When ordered Ga₀.₅Al₀.₅P (P3m1, #156) (under 0.5 GPa) is calculated with PBE+D3(BJ), the atomic volume is 20.2 A^3/atom.
When simple cubic Ge is calculated with r2SCAN, the atomic volume is 19.3 A^3/atom. In the lab, Ge (Fd-3m) shows a volume of 22.64 Å³/atom (298 K, diffraction).
We ran PBE on Pd₂CoNiO₄ (palladium cobalt nickel oxide) (C2/m, #12) and found that its atomic volume is 10.8 A^3/atom.
When InAl₂PAs₂ (Imm2, #44) is calculated with PET-MAD-S 1.6 (machine-learned potential), the atomic volume is 23.8 A^3/atom.
We ran PET-OMat-S (machine-learned potential) on LaAlSi (lanthanum aluminum silicide) (I4₁md, #109) (under biaxial strain of -1% in the (001) plane) and found that its atomic volume is 22.6 A^3/atom.
We ran PBE on NiCu (I41/amd) (+1.5% biaxial strain in the (001) plane) and found that its atomic volume is 11.4 A^3/atom.
We ran LDA on TaGaF₅ (tantalum gallium fluoride) (Immm, #71) (remark: doubtful: it relaxed to a cell whose proportions differ from the given one's by over 8%) and found that its atomic volume is 16.8 A^3/atom.
When SnSi3O8 (C2) (-0.5% uniaxial strain along [001]) is calculated with rigid-ion Morse (force field), the atomic volume is 14.7 A^3/atom.
We ran SevenNet-0 (machine-learned potential) on Sn₃S₂Se (C2/c, #15) and found that its atomic volume is 26.2 A^3/atom.
We ran PBEsol on KYCu10 (P6/mmm) and found that its atomic volume is 14.7 A^3/atom.
When YbMn2Sb2 (P-3m1) (-3% biaxial strain in the (0001) plane) is calculated with r²SCAN+rVV10, the atomic volume is 24.6 A^3/atom. Experiment gives unstrained YbMn2Sb2 (P-3m1) a volume of 26.35 Å³/atom (diffraction).
When AuCuSn₈ intermetallic (C222, #21) (uniaxially strained by -2% along [100]) is calculated with MACE-MPA-0 (machine-learned potential), the atomic volume is 25.3 A^3/atom.
When Co₃NiGe₄ (cobalt nickel germanide) (R3, #146) (under biaxial strain of +0.8% in the (0001) plane) is calculated with LDA, the atomic volume is 11.8 A^3/atom.
When Ba₃BPO₇ (P6₃mc, #186) is calculated with SevenNet-0 (machine-learned potential), the atomic volume is 16.8 A^3/atom.
When ordered GaP₀.₂₅As₀.₅Sb₀.₂₅ (Cm, #8) is calculated with PBEsol, the atomic volume is 23.8 A^3/atom.
We ran PET-OMat-S (machine-learned potential) on ordered Sc₀.₁₂₅Ga₀.₁₂₅Al₀.₇₅N (C2/m, #12) (under biaxial strain of -0.75% in the (100) plane) and found that its atomic volume is 9.0 A^3/atom.
We ran LDA on MoHfS₄ (molybdenum hafnium sulfide) (P6̄m2, #187) and found that its atomic volume is 18.5 A^3/atom.
When Mg3Al2O6 (R3m) (+0.8% biaxial strain in the (0001) plane) is calculated with PBEsol, the atomic volume is 10.6 A^3/atom.
We ran LDA on PbSe (Cmcm) (-1.2% uniaxial strain along [100]) and found that its atomic volume is 27.2 A^3/atom. In experiments on unstrained PbSe (Fm-3m), the volume is 28.45 Å³/atom (120 K, diffraction).
We ran MACE-MPA-0 (machine-learned potential) on Ge2SnTiO6 (Fm-3m) (at 3 GPa) and found that its atomic volume is 12.2 A^3/atom.
When ordered ZnS₀.₄Se₀.₄Te₀.₂ (R3m, #160) is calculated with Stillinger-Weber (force field), the atomic volume is 22.9 A^3/atom.
When C15 TaV2 (Fd-3m) is calculated with r2SCAN, the atomic volume is 14.9 A^3/atom. As measured, it has a volume of 15.29 Å³/atom (diffraction).
When MgRhGe₃ (magnesium rhodium germanide) (I4mm, #107) is calculated with PBEsol, the atomic volume is 18.1 A^3/atom.
We ran PET-OMat-S+D3(BJ) (machine-learned potential) on zinc-blende ZnSe (F-43m) (-1% biaxial strain in the (001) plane) and found that its atomic volume is 22.5 A^3/atom. Measurements on unstrained ZnSe (F-43m) find a volume of 22.55 Å³/atom (diffraction).